Computed values

## rhombohedral NbBiLi2O6 [R-3], +1% biaxial strain in the (0001) plane, other dimensions held
r²SCAN results
mh* (harmonic average over directions): 2.182 m_0

## HfSn2S5Se, sheet, +1.5% biaxial strain in its plane
r²SCAN results
calculated lowest direct band-gap energy E_dir: 1.587 eV

## wurtzite SnC, +1.5% biaxial strain in the (0001) plane, other dimensions held
optB88-vdW results
CBM effective mass: 0.04 m_0

## Ta2O5 [Cm], +4.5% shear strain between [100] and [010]
r²SCAN results
CBM effective mass: 2.27 m_0

## TaB2 [P63/mmc]
PBEsol results
mass per unit volume: 11.64 g/cm3
mean nearest-neighbour distance: 1.951 angstrom
a-axis length: 3.032 angstrom
lattice parameter c: 14.51 angstrom
average of the 10 shortest interatomic distances from the Ta site: 2.401 angstrom
experimental value: TaB2 (AlB2 type, P6/mmm): density = 12.6 g/cm³ (X-ray density)

## rhombohedral TiMg2GeO6 [R3], +3.6% biaxial strain in the (0001) plane
PBEsol results
mean atomic volume: 10 Å^3/atom

## tetragonal AlInN2 [P-4m2]
PBEsol results
calculated Eg: 1.1 eV
experimental value: Al0.5In0.5N (alloy, wurtzite, P63mc): optical gap = 2.56 eV (film, sputtered on sapphire, degenerate n-type 10^20-10^21 cm-3, Burstein-Moss shifted)

## rhombohedral GaInNSb [R3m]
PBEsol results
remark: doubtful
Fermi-surface average of vF: 4.461 10⁵ m/s

## L12 Ir3Ta, +2.25% biaxial strain in the (001) plane
vdW-DF-C09 results
mean atomic volume: 15 Å^3/atom
experimental value: unstrained Ir3Ta (Pm-3m): volume = 14.70 Å³/atom (diffraction)

## rhombohedral InCdHg4Sr2 [R-3m], +0.8% uniaxial strain along [1-100]
vdW-DF-cx results
mean atomic volume: 25 Å^3/atom

## cubic AlMn3C [Pm-3m]
PBEsol results
near-Fermi-level density of states (DOS, window half-width ≈ 0.2 eV): 0.760 states/eV per atom
spin polarization near the Fermi level: -41.36 %
largest local magnetic moment (spin contribution): 1.260 μB
experimental value: ordered moment = 1.25 μB (perovskite type, for Mn)

## hexagonal GaN, +0.5% uniaxial strain along [11-20]
PBE results
calculated Eg: 1.7 eV
experimental value: unstrained GaN (2H, P63mc): band gap = 3.44 eV (direct)

## AuAg3Sn4 [C2/m]
PBE results
near-Fermi-level density of states (DOS, window half-width ≈ 0.2 eV): 0.385 states/eV per atom

## cubic Pt3YB [Pm-3m]
PBE results
near-Fermi-level density of states (DOS, window half-width ≈ 0.2 eV): 0.595 states/eV per atom

## triclinic HfSnSiO6 [P1]
PBE0@PBE results
calculated Eg: 5.8 eV

## rhombohedral Cs6OBr4 [R-3c]
PET-MAD-S 1.6 (machine-learned potential) results
mean atomic volume: 43 Å^3/atom

## zinc-blende AlAs [F-43m], on the lattice of GaAs
PBEsol results
remark: without LO-TO splitting
maximum zone-center phonon frequency (no LO-TO splitting): 357 1/cm
experimental value: unstrained AlAs (zinc blende, F-43m): highest zone-centre phonon = 363 cm⁻¹ (Raman)

## RuMnSe4 [Cmmm]
r²SCAN results
near-Fermi-level density of states (DOS, window half-width ≈ 0.2 eV): 0.696 states/eV per atom
spin polarization near the Fermi level: 23.06 %
largest local magnetic moment (spin contribution): 3.471 μB

## MgGeNP [P3m1]
optB88-vdW results
CBM effective mass: 0.31 m_0

## tetragonal InTlSb2 [P4/mmm]
LDA results
mean atomic volume: 27 Å^3/atom

## MnCuAl2 [P4/mmm]
PBE results
calculated Eg: 0.0 eV

## hexagonal PdMnGe [P-62m]
PBE results
formation energy from the elements: -0.3 eV atom⁻¹

## trigonal YAlO3 [P3m1], at 4.5 GPa
PBEsol results
mean atomic volume: 11 Å^3/atom
experimental value: YAlO3 (P63/mmc) at ambient pressure: volume = 12.34 Å³/atom (diffraction)

## NiAs-type MoN [P63/mmc]
PET-OMat-S (machine-learned potential) results
lowest ω_opt(Γ) (< 0 if imaginary): 155.6 1/cm

## monoclinic Y3Na3Se5S [Cm], at 2 GPa
r²SCAN results
remark: without LO-TO splitting
maximum zone-center phonon frequency (no LO-TO splitting): 252 1/cm

## monoclinic RuTi2LaO6 [Cm]
PBEsol results
near-Fermi-level density of states (DOS, window half-width ≈ 0.2 eV): 0.238 states/eV per atom
spin polarization near the Fermi level: -99.51 %
largest local magnetic moment (spin contribution): 2.518 μB

## orthorhombic SiGe3O8 [Immm], -1.5% biaxial strain in the (001) plane
PBEsol results
E_strained − E_unstrained: 9.817 meV per atom
average of the two in-plane principal stresses (tension taken as positive): -11.43 GPa

## rhombohedral Sn2CdMgO6 [R3], -2% biaxial strain in the (0001) plane
HSE06@PBE results
calculated lowest direct band-gap energy E_dir: 3.583 eV

## tetragonal SnTaSr2O6 [P4/mmm]
r²SCAN results
formation energy from the elements: -2.8 eV atom⁻¹

## tetragonal TiZrBa2O6 [P4/mmm]
SevenNet-l3i5 (machine-learned potential) results
formation energy from the elements: -3.1 eV atom⁻¹

## α-Si3N4, -1% biaxial strain in the (0001) plane
GFN1-xTB (tight binding) results
E_strained − E_unstrained: 2.528 meV per atom
average of the two in-plane principal stresses (tension taken as positive): -3.552 GPa

## InAl5N6 [R32]
PBE0 results
calculated Eg: 4.1 eV